{"compound": "Ti3MoAl8", "space_group": "Amm2", "system": "-1.5% uniaxial strain along [100]", "method": "r2SCAN", "a [Å]": 7.769, "b lattice parameter [Å]": 3.907, "unit cell dimension c [Å]": 12.15, "mass density [g/cm^3]": 4.101, "mean NN distance [Å]": 2.689, "min. Ti–1NN distance [Å]": 2.689}
{"compound": "GaAlO3", "space_group": "R32", "system": "R32 order with 88% unlike pairs", "method": "MACE-MPA-0 (machine-learned potential)", "total energy with respect to the R3c-ordered phase [meV/atom]": 7.245}
{"compound": "klockmannite CuSe", "space_group": "P6_3/mmc, #194", "system": "+1% biaxial strain in the (0001) plane", "method": "PBEsol", "D(E) averaged from about 0.4 eV below to about 0.4 eV above EF [states/eV per atom]": 0.349, "ΔE vs. the undeformed cell [meV/atom]": 2.342, "average of the two in-plane principal stresses (tension taken as positive) [GPa]": 1.993}
{"compound": "ZrSi2O6", "space_group": "C222, #21", "system": "-4.5% biaxial strain in the (100) plane, other dimensions held", "method": "PBEsol", "electron effective mass [m_e]": 0.67}
{"compound": "La3VO7", "space_group": "Cmcm, #63", "method": "PBE+U", "a [Å]": 11.17, "b lattice parameter [Å]": 7.422, "unit cell dimension c [Å]": 7.640}
{"compound": "ScGaO3", "space_group": "R-3, #148", "system": "R-3 order with 25% unlike pairs", "method": "PBEsol", "mass density [g/cm^3]": 5.076, "mean NN distance [Å]": 1.969}
{"compound": "Si", "space_group": "I-43m, #217", "system": "+3.6% uniaxial strain along [001], other dimensions held", "measured": "unstrained Si (diamond structure, Fd-3m): band gap 1.12 eV", "method": "HSE06@PBE", "calculated bandgap energy [eV]": 1.69}
{"compound": "YScInN3", "space_group": "P3m1, #156", "system": "+4.5% shear strain between [11-20] and [1-100]", "method": "vdW-DF2", "electron effective mass [m_e]": 0.49}
{"compound": "rocksalt BaTe", "system": "-4.5% uniaxial strain along [111]", "measured": "unstrained BaTe (Fm-3m): volume 42.62 Å³/atom (diffraction)", "method": "PBE+D3(BJ)", "volume [Å3/atom]": 41.9}
{"compound": "1T-PdTe2", "system": "+2.4% biaxial strain in the (0001) plane", "measured": "unstrained PdTe2 (P-3m1): volume 23.90 Å³/atom (113 K, diffraction)", "method": "RPBE", "volume [Å3/atom]": 26.6}
{"compound": "ordered Mg0.5Zn0.5Cl2", "space_group": "P-4m2, #115", "system": "-1% uniaxial strain along [110]", "method": "rev-vdW-DF2", "electron effective mass [m_e]": 0.44}
{"compound": "cubic RuO4", "method": "r2SCAN+D3(BJ)", "directionally averaged hole effective mass (harmonic mean) [m_e]": 3.640}
{"compound": "HfZr3N4", "space_group": "C2/m", "system": "+0.8% uniaxial strain along [010]", "method": "r2SCAN", "volume [Å3/atom]": 12.0}
{"compound": "Ta2NbN3", "space_group": "Ima2, #46", "method": "LDA", "formation energy [eV per atom]": -1.57}
{"compound": "WSeTe", "space_group": "P-6m2, #187", "system": "+2% biaxial strain in the (0001) plane", "method": "PET-OMat-S+D3(BJ) (machine-learned potential)", "volume [Å3/atom]": 22.8}
{"compound": "Sc4RuZnGa2", "space_group": "R-3m, #166", "system": "-2.25% uniaxial strain along [0001]", "method": "PBE", "D(E) averaged from about 0.2 eV below to about 0.2 eV above EF [states/eV per atom]": 0.480}
{"compound": "BiAlO3", "space_group": "R3m, #160", "system": "+1.5% uniaxial strain along [11-20]", "method": "HSE06", "calculated bandgap energy [eV]": 3.71}
{"compound": "In2Ga4P3As3", "space_group": "P3m1", "method": "PET-OMat-S (machine-learned potential)", "remark": "without LO-TO splitting", "highest optical phonon frequency at Γ [cm⁻¹]": 343}
{"compound": "TiGeO4", "space_group": "P2_1/c, #14", "system": "-4.5% uniaxial strain along [100]", "method": "LDA", "calculated smallest valence-to-conduction band gap at the same k-point [eV]": 1.582}
{"compound": "wurtzite SiC", "system": "started as wurtzite", "measured": "SiC (α, P63mc): shear modulus 171 GPa, Young's modulus 450 GPa (pressureless-sintered dense commercial ceramic)", "method": "Vashishta (force field)", "isotropic shear modulus μ (Hill approximation) [GPa]": 126.1, "Young's modulus (Voigt–Reuss–Hill average) [GPa]": 321.2}
{"compound": "CdAl2", "space_group": "P-3m1, #164", "method": "PBEsol", "K0 [GPa]": 72}
{"compound": "Sr2HfRuO6", "space_group": "I4/m", "system": "+1.2% uniaxial strain along [110]", "method": "revPBE", "magnetization M [μ_B/atom]": 0.20}
{"compound": "ordered In0.75Ga0.25Te", "space_group": "I422, #97", "system": "+4.5% biaxial strain in the (001) plane", "method": "PET-MAD-S 1.6 (machine-learned potential)", "volume [Å3/atom]": 34.3}
{"compound": "ordered AlAs0.5Sb0.5", "space_group": "P-4m2, #115", "method": "PBE", "elastic constant C13 [GPa]": 41.62, "elastic constant C33 [GPa]": 88.33, "elastic constant C44 [GPa]": 42.27, "isotropic Poisson ratio (VRH)": 0.255, "Vickers hardness (empirical model) [GPa]": 5.072, "speed of sound (longitudinal, polycrystalline) [km s⁻¹]": 5.119}
{"compound": "Na2TaNbO6", "space_group": "R-3", "method": "MACE-MPA-0+D3(BJ) (machine-learned potential)", "elastic constant C11 [GPa]": 264.4, "elastic constant C12 [GPa]": 84.65, "elastic constant C13 [GPa]": 87.17, "elastic constant C33 [GPa]": 235.2, "elastic constant C44 [GPa]": -0.15}
{"compound": "CdZnO2", "space_group": "P3m1", "system": "-1% biaxial strain in the (0001) plane", "method": "PBEsol", "ΔE vs. the undeformed cell [meV/atom]": 1.327, "average of the two in-plane principal stresses (tension taken as positive) [GPa]": -1.388}
{"compound": "Nb2O5", "space_group": "I4/mmm, #139", "measured": "Nb2O5 (phase not stated): band gap 3.4 eV (n-type)", "method": "r2SCAN+rVV10", "calculated bandgap energy [eV]": 1.45}
{"compound": "zincblende Si0.5Ge0.5", "space_group": "F-43m, #216", "method": "GFN1-xTB (tight binding)", "volume [Å3/atom]": 23.1}
{"compound": "GaBNP", "space_group": "P-6m2", "system": "-0.5% biaxial strain in the (0001) plane", "method": "LDA", "electron effective mass [m_e]": 0.19}
{"compound": "HgInAlTe4", "space_group": "I-4", "method": "MACE-MPA-0 (machine-learned potential)", "isotropic shear modulus μ (Hill approximation) [GPa]": 14.23, "Young's modulus (Voigt–Reuss–Hill average) [GPa]": 36.08, "elastic constant C11 [GPa]": 36.44, "elastic constant C12 [GPa]": 18.46, "elastic constant C13 [GPa]": 20.90, "elastic constant C33 [GPa]": 40.44}
{"compound": "orthorhombic tridymite (SiO2)", "space_group": "C222_1, #20", "system": "+1% uniaxial strain along [001]", "measured": "unstrained SiO2 (C2221): volume 15.08 Å³/atom (diffraction)", "method": "MACE-MPA-0 (machine-learned potential)", "volume [Å3/atom]": 15.9}
{"compound": "In2S3", "system": "nanosheet", "method": "LDA", "directionally averaged hole effective mass (harmonic mean) [m_e]": 0.507}